- CaMgSbI, Ag substituting for Ca in a sheet, 1 in 8: HSE06 (remark: doubtful) net spin magnetization integrated over the cell 0.000 μB, highest spin magnetic moment among all atomic sites 0.000 μB
- Pd3Zn2O8 (space group C2/m), (110) surface, 10.0 Å film: rev-vdW-DF2 (remark: doubtful: it includes the strain energy of another functional's geometry) γ_surf 1.39 J m⁻²
- Ba4In2TeSe7 (space group P1): PBEsol electronic density of states near the Fermi level (within about 0.4 eV) 0.073 states/eV per atom
- orthorhombic MoTa3 (space group No. 51), neutral Ta-site vacancy (V_Ta) (site 2 of 3), supercell of 32 atoms: HSE06 electronic density of states near the Fermi level (within about 0.4 eV) 0.737 states/eV per atom
- fluorite-type In2Pt, Mg atom occupying an In lattice site (Mg_In), 1 out of 16: r²SCAN+SOC ΔE_sub -0.30 eV
- tetragonal AgNi4La2P3 (space group No. 115): BLYP electronic density of states near the Fermi level (within about 0.4 eV) 0.574 states/eV per atom
- hexagonal AlCoTi (space group No. 194), Zn atom occupying an Al lattice site (Zn_Al) (site 1 of 2), 1 out of 12: MACE-MPA-0 (machine-learned potential) ΔE_sub 0.44 eV
- orthorhombic CrLaS3 (space group No. 62), (001)-oriented surface, 13.0 Å thick: HISS calculated band gap 1.46 eV
- B2 GdAl (space group Pm-3m), (110) surface, 7.6 Å film: PBEsol E_vac − EF 3.56 eV
- hexagonal GaPdLa (space group No. 189), In atom occupying a Pd lattice site (In_Pd) (next to 3 Ga and 6 La), dopant: In, 16.7%: HISS electronic density of states near the Fermi level (within about 0.4 eV) 0.500 states/eV per atom
- fct PtCo, Lu atom occupying a Pt lattice site (Lu_Pt), 1 out of 16: HISS (remark: doubtful: it relaxed to a cell whose proportions differ from the given one's by over 8%) electronic density of states near the Fermi level (within about 0.4 eV) 0.262 states/eV per atom, spin polarization ratio near the Fermi energy -32.83 %, net spin magnetization integrated over the cell 42.86 μB, highest spin magnetic moment among all atomic sites 2.569 μB
- monoclinic ordered Hf0.8Zr0.2S1.6Te0.4 (space group No. 12): HSE06+D3 unit-cell parameter a 22.34 Å, lattice constant b 3.698 Å, lattice parameter c 9.370 Å, density ρ 5.765 g/cm^3, nearest-neighbor distance averaged over all atoms 2.563 Å, conventional-cell β 101.5 deg
- tetragonal SnPd4Ba2Sb3 (space group No. 115), neutral Ba-site vacancy (V_Ba), supercell of 30 atoms: r²SCAN+SOC electronic density of states near the Fermi level (within about 0.4 eV) 0.518 states/eV per atom
- tetragonal Ni2SrSi2N (space group No. 139), neutral Si-on-Ni antisite defect (Si_Ni), supercell of 30 atoms: r2SCAN avg. 1NN radial relaxation around the defect (+ outward, − inward) 0.106 Å, largest host-atom relaxation distance 0.114 Å
- cubic perovskite NbBaO3, Hf atom occupying a Nb lattice site (Hf_Nb), 1 out of 8: PBEsol+DMFT largest paramagnetic-state d-shell local moment at long times 0.261 μB, largest instantaneous d-shell magnetic moment 1.506 μB
- hexagonal Sc8Te (space group No. 189): HSE03 calculated band gap 0.00 eV
- HgZn2S3 (space group Fdd2): PBEsol+D3(BJ) (remark: doubtful: it includes the strain energy of another functional's geometry) enthalpy of formation -0.66 eV/atom
- β-TeO3, Ge atom occupying a Te lattice site (Ge_Te), 1 out of 8: HSE12s calculated largest energy gap near the Fermi level 1.651 eV, calculated E_gap (HOMO-LUMO) 0.888 eV, net spin magnetization integrated over the cell 2 μB, highest spin magnetic moment among all atomic sites 0.286 μB; vs expt.: undoped TeO3 (R-3c): band gap = 3.1 eV (reanalysis of a published diffuse reflectance spectrum)
- CrAl3 (space group I4/mmm): HSE12s electronic density of states near the Fermi level (within about 0.4 eV) 0.225 states/eV per atom, highest spin magnetic moment among all atomic sites 3.769 μB
- cubic AuLaSrGe (space group No. 216), Si atom occupying a Ge lattice site (Si_Ge), 1 out of 8: PBEsol ΔE_sub 0.47 eV
- Mn3Fe4Co2Ni (space group Pmmm), (110) surface, 4.0 Å film: PBEsol (remark: doubtful) E_vac − EF 4.69 eV
- tetragonal NbLa2O5 (space group No. 87), neutral La-on-Nb antisite defect (La_Nb), 32-atom supercell, elemental reference states: SevenNet-l3i5 (machine-learned potential) ΔEf -0.27 eV
- trigonal Rh9La3P2 (space group No. 164), As atom occupying a P lattice site (As_P), 1 out of 4: HSE06 ΔE_sub 1.28 eV
- monoclinic MoTa7Si4 (space group No. 5), intermediate pair: r²SCAN+SOC electronic density of states near the Fermi level (within about 0.4 eV) 0.539 states/eV per atom, defect–defect interaction energy (negative if attractive) -0.076 eV
- triclinic La2Si2O7 (space group No. 1), P atom occupying an O lattice site (P_O) (site 1 of 14), 1 out of 28: r²SCAN+rVV10 net spin magnetization integrated over the cell 1 μB, highest spin magnetic moment among all atomic sites 0.383 μB
- monoclinic NiCoTe4 (space group No. 12): PBEsol+DMFT largest paramagnetic-state d-shell local moment at long times 0.068 μB, largest instantaneous d-shell magnetic moment 1.314 μB, quasi-particle mass in units of the bare band mass 1.129
- tetragonal In2Zn5Se8 (space group No. 119): PET-OMAD-S+D3(BJ) (machine-learned potential) enthalpy of formation -0.55 eV/atom
- ZrV3C4 (space group R-3m), (11-20) surface, 7.5 Å film: HSE12s E_vac − EF 3.81 eV
- orthorhombic W2C (space group No. 60), P atom occupying a C lattice site (P_C), dopant: P, 25%: PBEsol electronic density of states near the Fermi level (within about 0.4 eV) 0.513 states/eV per atom
- CuSnSb2 (space group I-42d), neutral Sb vacancy, 32-atom cell, from the pure elements: PET-OMAD-S (machine-learned potential) ΔEf 1.48 eV
- MgSc2Ru4Al (space group P4/mmm), neutral Mg vacancy, 32-atom cell, from the pure elements: HSE06 (remark: doubtful: it includes the strain energy of another functional's geometry) ΔEf 3.81 eV
- InLaSr, (10-10)-oriented film, approximately 10 Å thick: r2SCAN E_vac − EF 3.17 eV